Calculated properties

* orthorhombic lead zirconium titanium oxide (Pb$_2$ZrTiO$_6$) (Pmm2, orthorhombic), biaxially strained by +1.5% in the (010) plane: PBEsol V/N 14 Å³ per atom
* orthorhombic Fe-Co-Pt-Ni compound FeCo$_3$PtNi$_3$ (Pmm2, orthorhombic), [010] axis strained uniaxially by +2.4%: MACE-MPA-0 (machine-learned potential) V/N 12 Å³ per atom
* cubic cadmium zinc gallium oxide (CdZnGa$_4$O$_8$) (F-43m, cubic): RPBE V/N 12 Å³ per atom
* hexagonal K-Fe-Hg compound KFe$_2$Hg$_9$ (P6/mmm, hexagonal): MACE-MPA-0 (machine-learned potential) V/N 26 Å³ per atom
* trigonal cadmium zinc telluride (Cd$_5$ZnTe$_6$) (P3m1, trigonal), biaxially strained by +2.25% in the (11-20) plane: LDA V/N 33 Å³ per atom
* monoclinic W$_3$VS$_2$Se$_6$ (Pm, monoclinic): GFN1-xTB (tight binding) V/N 18 Å³ per atom
* tetragonal calcium barium titanium oxide (CaBaTi$_2$O$_6$) (P4/mmm, tetragonal): revPBE V/N 13 Å³ per atom
* rocksalt PbTe (Fm-3m, cubic): r2SCAN V/N 35 Å³ per atom; vs observed: volume 33.90 Å³/atom (diffraction)
* Bi2Te3 (R-3m): PBEsol+D3 V/N 32 Å³ per atom; vs observed: volume 33.87 Å³/atom (diffraction)
* triclinic silver vanadium oxide (Ag$_3$VO$_4$) (P-1, triclinic), biaxially strained by +2% in the (001) plane: r2SCAN V/N 15 Å³ per atom; vs observed: unstrained Ag3VO4 (C2/c): volume 14.55 Å³/atom (153 K, diffraction)
* BAl2AsSb2 (P3m1): PBE V/N 24 Å³ per atom
* TiFeH2 (Cmmm): PBE V/N 7 Å³ per atom; vs observed: TiFeH2 (P2/m): volume 7.78 Å³/atom (diffraction)
* tetragonal palladium nickel germanide (PdNiGe) (P4/nmm, tetragonal): PBE V/N 14 Å³ per atom
* Ta4NbC5 (R-3m), +2% biaxial strain in the (0001) plane: SevenNet-0 (machine-learned potential) V/N 11 Å³ per atom
* trigonal PbGe$_2$C (P3m1, trigonal): rev-vdW-DF2 V/N 19 Å³ per atom
* trigonal ZrSi$_2$Ge$_3$ (P3m1, trigonal): PBEsol V/N 24 Å³ per atom